Computed values

crystal & symmetry & system & measured & functional & remark & result \\
\hline
MnIrCuZn & F$\bar{4}$3m, no. 216 & - & - & PBEsol & not the ground state & cell volume per atom 13.0 A^3/atom \\
Ti$_5$VAg$_8$ & Cmmm, no. 65 & -2.4% biaxial strain in the (001) plane & - & PBEsol & not the ground state & lattice parameter a 4.521 Å; lattice parameter b 20.75 Å; lattice parameter c 4.699 Å; crystal density 8.686 g cm⁻³; mean nearest-neighbour distance 2.690 Å; shortest Ti–X distance (X in the first shell) 2.677 Å \\
HfAu$_4$Zn & F$\bar{4}$3m, no. 216 & - & - & LDA & - & DOS within ~0.2 eV of E$_F$ 0.424 states/eV per atom \\
RhSn$_2$ & Cmce, no. 64 & +2% biaxial strain in the (010) plane, other dimensions held & - & LDA & - & DOS within ~0.4 eV of E$_F$ 0.407 states/eV per atom \\
coesite (SiO2) & C2/c & -1.6% biaxial strain in the (010) plane & unstrained SiO2 (C2/c): volume 11.38 Å³/atom (diffraction) & PBEsol & - & cell volume per atom 11.3 A^3/atom \\
TiIrRhAl & I$\bar{4}$m2, no. 119 & - & - & r2SCAN+SOC & doubtful: it includes the strain energy of another functional's geometry & E$_{form}$ -1.08 eV/atom \\
PbBeZnSe$_3$ & P3m1, no. 156 & - & - & PBEsol & - & E$_{form}$ -0.48 eV/atom \\
Ta$_2$Ga$_3$ & P$\bar{1}$, no. 2 & - & - & PBEsol & doubtful: it relaxed to a cell whose proportions differ from the given one's by over 8% & cell volume per atom 16.2 A^3/atom \\
ordered Mg$_{0.5}$Cd$_{0.5}$SnSb$_2$ & I$\bar{4}$, no. 82 & - & - & AM05 & doubtful: it includes the strain energy of another functional's geometry & E$_{form}$ -0.06 eV/atom \\
KNbO3 & P4mm & - & KNbO3 (orthorhombic perovskite, Amm2): formation enthalpy -1336 kJ/mol (powder, 298 K, oxide melt solution calorimetry with thermochemical cycle) & SevenNet-l3i5 (machine-learned potential) & - & E$_{form}$ -2.45 eV/atom \\
La2ZnIrO6 & P21/c & at 2.5 GPa & - & r2SCAN & - & cell volume per atom 12.5 A^3/atom \\
AgAu$_3$In$_4$O$_8$ & R$\bar{3}$m, no. 166 & - & - & HSE06 & - & cell volume per atom 14.8 A^3/atom \\
Ag2HgSiS4 & Pmn21 & -4.5% biaxial strain in the (001) plane & - & PBE0 & - & calculated energy gap 2.36 eV \\
Nb$_4$SnC$_3$ & P6$_3$/mmc, no. 194 & - & - & PBEsol & - & E$_{form}$ -0.61 eV/atom \\
CsMg$_3$ZnPAs$_2$ & Pmm2, no. 25 & - & - & HSE06 & - & E$_{form}$ -0.68 eV/atom \\
FeCu$_2$Ga & Fm$\bar{3}$m, no. 225 & at 6 GPa & - & LDA & - & DOS within ~0.2 eV of E$_F$ 1.154 states/eV per atom; ⟨v$_F$⟩ 2.328 10⁵ m/s; electron spin polarization in an energy window around E$_F$ -72.32 %; maximum spin magnetic moment on a single atom 2.258 μ_B \\